First-principles data

* TiZrSn2Bi2 [P4mm]: DFT (PBEsol) volume per atom 23 Å³/atom
* Au2CaP2Sr [P-3m1]: M05-2X calculated band-gap energy 2.1 eV
* Mg2TiAl [P4/mmm]: DFT (r2SCAN) density of electronic states g(E) within roughly 0.2 eV on either side of the Fermi level 0.546 states/eV per atom, average Fermi velocity 3.996 10⁵ m/s, direction-averaged Drude plasma frequency 3.921 eV, bare in-plane plasma frequency ωp,ab 4.201 eV, unscreened plasma frequency along c 3.290 eV, product of resistivity and electron mean free path, averaged over directions 16.04 10⁻¹⁶ Ω m²
* AuInNi2 [P4/mmm]: SCAN density of electronic states g(E) within roughly 0.2 eV on either side of the Fermi level 0.346 states/eV per atom
* O4SiZn2 [I-42m]: PET-OMat-S+D3(BJ) (machine-learned potential) volume per atom 13 Å³/atom [expt.: O4SiZn2 (R-3): volume = 12.52 Å³/atom (diffraction)]
* MnP-type GePt [Pnma], -1.5% biaxial strain in the (001) plane: HSE12s volume per atom 16 Å³/atom [expt.: unstrained GePt (Pnma): volume = 16.08 Å³/atom (diffraction)]
* AsCd4CsP2 [P4/mmm]: DFT (r2SCAN) unit-cell edge length a 4.468 Å, c 10.84 Å, density ρ 5.521 g/cc, average nearest-neighbor distance ⟨dNN⟩ 2.813 Å
* Br3CsIn [Imm2]: DFT (PBEsol) volume per atom 43 Å³/atom
* InN3Sc2 [C2/c]: hybrid DFT (HSE06) calculated band-gap energy 2.5 eV
* CuNbNi6 [Cmmm]: r2SCAN+rVV10 formation enthalpy 0.0 eV atom⁻¹
* AlFeZn [Fmm2]: PBEsol+DMFT long-time d-shell moment in the paramagnet (maximum over sites) 0.540 μB, largest instantaneous d-electron local moment 1.722 μB, quasiparticle mass renormalisation 1.659
* Fe4HfSi3 [P4/mmm]: DFT (LDA) formation enthalpy -0.7 eV atom⁻¹